Calculated properties

When Sc₃Ga₅BAl₃N₁₂ [P31m] (under biaxial strain of -3% in the (101̄0) plane, other dimensions fixed) is calculated with r2SCAN meta-GGA, the computed bandgap energy is 2.81 eV.

When Bi₂SbGaTe₆ [Cm] is calculated with rev-vdW-DF2, the volume is 32.6 Å³ per atom.

When ordered Mg₀.₂₅Cd₀.₂₅Zn₀.₅S [Pm] (biaxial ε∥ = -1.5%, (001) plane) is calculated with DFT (PBE), the effective mass of electrons is 0.19 m₀.

We ran DFT (PBEsol) on ordered Zr₀.₅Ti₀.₅N [R3̄m] (biaxial ε∥ = +1.5%, (0001) plane) and found that its εzz (z normal to the (0001) plane) is -1.209 %.

When NbMo2CrN4 [P2/m] (+1.5% biaxial strain in the (100) plane) is calculated with DFT (PBE), the lattice parameter a is 4.875 Å, the b-axis length is 2.908 Å, the unit-cell parameter c is 5.671 Å, the calculated density is 8.116 g/cm^3, the mean nearest-neighbor separation is 2.145 Å and the shortest bond length from Cr to its first coordination sphere is 2.120 Å.

We ran DFT (PBEsol) on ZnInAlO₄ [Imma] and found that its shear modulus (VRH average) is 78.36 GPa, its polycrystalline Young's modulus (Hill) is 203.2 GPa, its Voigt-Reuss-Hill Poisson ratio ν_VRH is 0.297, its vL (polycrystal) is 6.833 km/s and its S-wave velocity of the polycrystalline material is 3.672 km/s.

We ran MACE-MPA-0 (machine-learned potential) on Ga2PAs [Cm] (+1.2% biaxial strain in the (010) plane) and found that its strain energy Es is 2.392 meV/atom and its direction-averaged in-plane stress σip (positive for tension) is 1.414 GPa.

We ran DFT (PBEsol) on Nb₃CrN₄ [Imm2] (biaxial ε∥ = -0.5%, (010) plane) and found that its DOS(EF) is 0.369 states/eV per atom, its strain energy Es is 1.144 meV/atom and its direction-averaged in-plane stress σip (positive for tension) is -3.683 GPa.

When SnSi₁₁ [P4̄m2] (biaxial ε∥ = +2%, (001) plane) is calculated with PET-OMat-S (machine-learned potential) (remark: without LO-TO splitting), the highest phonon wavenumber at q = 0 (without LO–TO splitting) is 480 1/cm.

We ran non-SCC DFTB (tight binding) on wurtzite boron nitride (+3% axial strain along [0001] at fixed cross-section) and found that its hole effective mass (harmonic mean over directions) is 0.605 m₀, its strain energy Es is 10.90 meV/atom and its tension-positive uniaxial stress is 17.03 GPa.

We ran PBE+U on titanium orthosilicate [Pmma] and found that its volume is 20.9 Å³ per atom.

When ordered Hg₀.₅Zn₀.₅Se₀.₅Te₀.₅ [R3m] (biaxial ε∥ = -3%, (101̄0) plane) is calculated with r2SCAN meta-GGA, the lowest Γ-point phonon frequency excluding acoustic modes (imaginary reported as negative) is 17.47 1/cm.

We ran r2SCAN meta-GGA on NaAgNiO₂ [Cmc2₁] and found that its maximum spin magnetic moment on a single atom is 0.000 μ_B.

When TaMoS₂Se₂ [P3m1] is calculated with LAK, the near-Fermi-level density of states (DOS, window half-width ≈ 0.2 eV) is 0.397 states/eV per atom.

We ran HSE06 hybrid DFT on a nanosheet of ordered W₀.₅Mo₀.₅Te₂ and found that its E_vac − E_VBM is 5.09 eV.

When Si7C [P-43m] (-4.5% biaxial strain in the (001) plane) is calculated with r2SCAN meta-GGA, the near-Fermi-level density of states (DOS, window half-width ≈ 0.2 eV) is 0.084 states/eV per atom, the strain energy Es is 50.69 meV/atom and the direction-averaged in-plane stress σip (positive for tension) is -11.04 GPa.

We ran DFT (PBEsol) on Na₆SbBi [P6̄m2] (remark: doubtful: it includes the strain energy of another functional's geometry) and found that its heat of formation is -0.40 eV/atom.

We ran r2SCAN meta-GGA on NaBiHf2O6 [P4mm] and found that its heat of formation is -2.91 eV/atom.

When SnSi₅C₆ [P31m] is calculated with PBE0@PBE, the computed smallest valence-to-conduction band gap at the same k-point is 3.946 eV.

We ran DFT (PBE) on ordered W₀.₅Mo₀.₅ [Cmmm] (+1.5% [001] uniaxial strain) and found that its volume is 16.0 Å³ per atom.

We ran PET-OMat-S (machine-learned potential) on ZnGeS₂ [R3̄m] and found that its heat of formation is -0.35 eV/atom.

We ran PBE+D3(BJ) on ordered W₀.₅Mo₀.₅S₂ [Pm] and found that its lattice parameter a is 5.466 Å, its b-axis length is 3.155 Å, its unit-cell parameter c is 6.280 Å, its calculated density is 6.537 g/cm^3, its mean nearest-neighbor separation is 2.401 Å and its conventional-cell β is 106.9 degrees.

When ordered Ba₀.₅Sr₀.₅TiO₃ [I4mm] (biaxial ε∥ = +2.4%, (001) plane) is calculated with MACE-MPA-0 (machine-learned potential), the volume is 13.1 Å³ per atom.

When lanthanum(III) oxide [P6/mmm] (biaxial ε∥ = -1%, (0001) plane) is calculated with DFT (PBE), the volume is 23.0 Å³ per atom. Measurements on unstrained La2O3 (Ia-3) find a volume of 18.62 Å³/atom (diffraction).